Simulation summary

monoclinic AlAs$_{2}$GaIn$_{2}$Sb$_{2}$ [Pm, no. 6] by PET-OMat-S (machine-learned potential) -> Debye temperature from elastic wave velocities 242.4 K
CaZn2SO6 [R-3] by PBEsol -> Debye temperature from elastic wave velocities 545.9 K
trigonal BeCd$_{2}$Se$_{3}$ [P3m1, no. 156] by PBEsol -> Debye temperature from elastic wave velocities 215.6 K
tetragonal CsLiTe [P4/nmm, no. 129] by LDA -> Debye temperature from elastic wave velocities 152.7 K
rhombohedral Br$_{6}$CdNa$_{2}$Sn [R3, no. 146] by PBEsol -> Debye temperature from elastic wave velocities 147.7 K
monoclinic Pt$_{2}$S$_{7}$TeTi$_{2}$ [Cm, no. 8] by PBEsol -> Debye temperature from elastic wave velocities 260.9 K
SrMg2H6 [P4/mmm] by PBEsol -> Debye temperature from elastic wave velocities 482.0 K
hexagonal Hf$_{2}$N$_{2}$S [P6$_{3}$/mmc, no. 194] by PBEsol -> Debye temperature from elastic wave velocities 393.2 K
rhombohedral O$_{6}$PbSc$_{2}$Sn [R3, no. 146] by SG4 -> Debye temperature from elastic wave velocities 426.2 K
Pt4AgTi5 [Pmmm] by MACE-MPA-0 (machine-learned potential) -> Debye temperature from elastic wave velocities 289.2 K
tetragonal CuNiRhTa [I-4m2, no. 119] by PBEsol -> Debye temperature from elastic wave velocities 376.3 K
tetragonal CsLi$_{2}$RbSe$_{2}$ [P4mm, no. 99] by PBEsol -> Debye temperature from elastic wave velocities 196.5 K
SiO2 [Ama2] by r²SCAN -> Debye temperature from elastic wave velocities 496.6 K [expt.: SiO2 (P3121): Debye temperature = 567 K (from elastic constants, from Voigt-Reuss-Hill speeds of measured elastic constants)]
trigonal AsBInP [P3m1, no. 156] by r²SCAN -> Debye temperature from elastic wave velocities 395.7 K
tetragonal BeGe$_{2}$N$_{4}$Zn [I-4, no. 82] by PBEsol -> Debye temperature from elastic wave velocities 697.2 K
orthorhombic Ga$_{3}$InPSb$_{3}$ [Amm2, no. 38] by PET-MAD-S 1.6 (machine-learned potential) -> Debye temperature from elastic wave velocities 241.8 K
monoclinic CdMgO$_{4}$V [Cm, no. 8] by MACE-MPA-0 (machine-learned potential) -> Debye temperature from elastic wave velocities 422.9 K
rhombohedral Ge$_{4}$HfN$_{8}$Si [R3m, no. 160] by PBEsol -> Debye temperature from elastic wave velocities 680.5 K
In4P3As [P3m1] by PBEsol -> Debye temperature from elastic wave velocities 275.1 K
rhombohedral LaSe$_{6}$Sr$_{2}$Ta [R-3, no. 148] by PBEsol -> Debye temperature from elastic wave velocities 205.2 K
Zr5SiN8 [R-3m] by PET-OMat-S (machine-learned potential) -> Debye temperature from elastic wave velocities 532.5 K
TaNbFe [Imma] by r²SCAN -> Debye temperature from elastic wave velocities 330.4 K
trigonal Se$_{2}$Sr$_{3}$Te [P-3m1, no. 164] by PBEsol -> Debye temperature from elastic wave velocities 245.3 K
NiAgSn8 [C222] by PBEsol -> Debye temperature from elastic wave velocities 197.5 K
YPtAu2 [I4/mmm] by PBEsol -> Debye temperature from elastic wave velocities 197.0 K
monoclinic AlGa$_{2}$N$_{4}$Sc [P2/m, no. 10] by r²SCAN -> Debye temperature from elastic wave velocities 781.9 K
La3Y3Al2C2 [Fmmm] by PBEsol -> Debye temperature from elastic wave velocities 341.9 K
monoclinic AlC$_{3}$NSn$_{3}$ [Pm, no. 6] by SevenNet-0 (machine-learned potential) -> Debye temperature from elastic wave velocities 475.8 K
rhombohedral NSiZr$_{2}$ [R-3m, no. 166] by PBEsol -> Debye temperature from elastic wave velocities 391.3 K
tetragonal GaSnTi$_{2}$ [I-4m2, no. 119] by HSE06 -> Debye temperature from elastic wave velocities 420.9 K
Pb2Sn2HgSe5 [Cm] by PBEsol -> Debye temperature from elastic wave velocities 193.1 K
trigonal BaBiIn [P3m1, no. 156] by PBEsol -> Debye temperature from elastic wave velocities 143.1 K